* Sn2Si3CGe4 (Imm2), Bi substituting for Ge (site 1 of 4), 25% Bi: PBE+D3 electronic DOS in a window of about ±0.4 eV centered on the Fermi energy 0.181 states/eV per atom
* SnSiO<sub>4</sub> (P-42<sub>1</sub>m, No. 113), (100) facet, 11.3-Å-thick slab: MACE-MPA-0+D3(BJ) (machine-learned potential) γ<sub>surf</sub> 1.24 J/m^2
* TiHfZrNbO<sub>8</sub> (Pmmm, No. 47): rSCAN (remark: doubtful: it includes the strain energy of another functional's geometry) mixing energy relative to TiHf<sub>2</sub>NbO<sub>8</sub> and TiZr<sub>2</sub>NbO<sub>8</sub> in the Pmmm structure 1.845 meV per atom
* NbWMo<sub>2</sub>S<sub>8</sub> (Pmm2, No. 25), neutral H at an interstitial site (H<sub>i</sub>), supercell of 24 atoms: rev-vdW-DF2 electronic DOS in a window of about ±0.4 eV centered on the Fermi energy 0.204 states/eV per atom
* K<sub>2</sub>Pb<sub>3</sub>P (R-3m, No. 166): PBEsol (remark: doubtful: it includes the strain energy of another functional's geometry) mixing energy relative to KPb<sub>2</sub> and KP<sub>2</sub> in the Fd-3m structure -18.61 meV per atom
* Si<sub>3</sub>CGe<sub>2</sub> (P3m1, No. 156), neutral antisite C on the Ge sublattice (C<sub>Ge</sub>) (site 2 of 2), 24-atom supercell, elemental reference states: PBEsol E<sub>f</sub> 0.41 eV
* Hf<sub>2</sub>P<sub>2</sub>S (P-3m1, No. 164): PBE (remark: doubtful) lattice parameter a 3.947 Å
* Pb<sub>2</sub>SeTe (R-3m, No. 166), (11-20) facet, 8.9-Å-thick slab: PBE (remark: doubtful: it includes the strain energy of another functional's geometry) γ<sub>surf</sub> 0.24 J/m^2
* WTaS3Se (P3m1), neutral S vacancy (site 2 of 6), 36-atom cell, from the pure elements: rVV10 E<sub>f</sub> 3.62 eV
* tetragonal Pt<sub>2</sub>Si: PBEsol electronic DOS in a window of about ±0.4 eV centered on the Fermi energy 0.269 states/eV per atom
* cubic perovskite CsCdBr<sub>3</sub> (Pm-3m, No. 221): HSE06@PBE calculated energy gap 1.75 eV [lab value: CsCdBr3 (P63/mmc): optical gap 4.1 eV (experimental value quoted from earlier work)]
* BaSrTi2O6 (Fm-3m): LDA B<sub>0</sub> 196 GPa
* Al<sub>2</sub>CO (P-6m2, No. 187): HSE06@PBE calculated energy gap 3.03 eV
* La2GaAlO6 (R-3), Ba substituting for La, 1 in 6: r2SCAN (remark: doubtful) net spin magnetic moment per cell 1 Bohr magnetons, largest atomic spin magnetic moment 0.152 Bohr magnetons
* alpha-cristobalite GeO2 (P41212), (001) surface, 11.0 Å film: PBE γ<sub>surf</sub> 1.41 J/m^2
* PbBrI (P3m1, No. 156), atomically thin sheet, 2L: rev-vdW-DF2 average nearest-neighbor distance ⟨d<sub>NN</sub>⟩ 3.125 Å, thickness between the outermost atoms 10.29 Å, mean interlayer distance 6.704 Å
* CoAl<sub>7</sub> (P2/m, No. 10): r2SCAN electronic DOS in a window of about ±0.2 eV centered on the Fermi energy 0.434 states/eV per atom
* Hf<sub>2</sub>ZrCN<sub>2</sub> (P3m1, No. 156), neutral Hf vacancy (V<sub>Hf</sub>) (next to 3 C and 3 N), supercell of 24 atoms: BLYP electronic DOS in a window of about ±0.4 eV centered on the Fermi energy 0.169 states/eV per atom
* Ta<sub>3</sub>Ge<sub>2</sub>Si<sub>4</sub> (C2, No. 5), (001) facet, 6.7-Å-thick slab: PBE average nearest-neighbor distance ⟨d<sub>NN</sub>⟩ 2.606 Å, height difference between the highest and lowest nuclei in the film 4.855 Å, minimum distance between any two atoms 2.539 Å
* Ge<sub>3</sub>N<sub>4</sub> (I-43d, No. 220), neutral Ge vacancy (V<sub>Ge</sub>), N-rich environment, 28 atoms per supercell: PBEsol E<sub>f</sub> 7.98 eV
* Al, thin (311)-oriented layer, around 11 angstroms thick, outermost aluminum swapped out for titanium: RPBE spin polarization around the Fermi energy 34.18 %, largest atomic spin magnetic moment 0.962 Bohr magnetons
* t-ZrO<sub>2</sub>, (100) facet, 3.6-Å-thick slab: HSE06 electron affinity (EA) 2.15 eV [lab value: ZrO2 (phase not stated): electron affinity 2.5 eV]
* NiAs-type PtPb, (10-10) facet, 11.2-Å-thick slab: PBEsol electron work function 4.12 eV
* Li5In4 (P-3m1), (10-10) surface, 8.2 Å film: PET-OMat-S (machine-learned potential) (remark: doubtful: the cells may differ in a second way, such as a distortion that only some of them made, so their differences needn't come from the stated change) γ<sub>surf</sub> 0.52 J/m^2